Computed values

Within DFT (r2SCAN), potassium hexachloroniobate(IV) [P2₁/c] is found to have an atomic volume of 28 Å³/atom.
Within optB86b-vdW, Mg2InAsI4 [P3m1] is found to have an atomic volume of 32 Å³/atom.
Within DFT (r2SCAN), Ba3 Bi2 Ca3 In1 [P-62m] is found to have an atomic volume of 39 Å³/atom.
Within DFT (r2SCAN), LiPt2Ga [I4/mmm] is found to have an atomic volume of 14 Å³/atom.
actinium oxychloride [R-3m] was studied in r2SCAN+rVV10, where its atomic volume equals 25 Å³/atom. Measurements on AcOCl (P4/nmm) find a volume of 21.31 Å³/atom (diffraction).
Within DFT (r2SCAN), Ag1 B1 S4 Si1 [I-4] is found to have an atomic volume of 19 Å³/atom.
Within r2SCAN+rVV10, Sb2O2S [Cc] is found to have an atomic volume of 23 Å³/atom.
Within r2SCAN+U, Fe2Cr3O8 [P63mc] is found to have an atomic volume of 10 Å³/atom.
K3CrO4 [I-42m] was studied in r2SCAN+U, where its atomic volume equals 18 Å³/atom.
Within r2SCAN+rVV10, Ca4 O6 Zr1 [C2/m] is found to have an atomic volume of 14 Å³/atom.
Within DFT (r2SCAN), Fe1 O6 Os1 Pb1 Sr1 [P1] is found to have an atomic volume of 12 Å³/atom.
Within DFT (r2SCAN), half-Heusler NaMgP [F-43m] is found to have an atomic volume of 21 Å³/atom.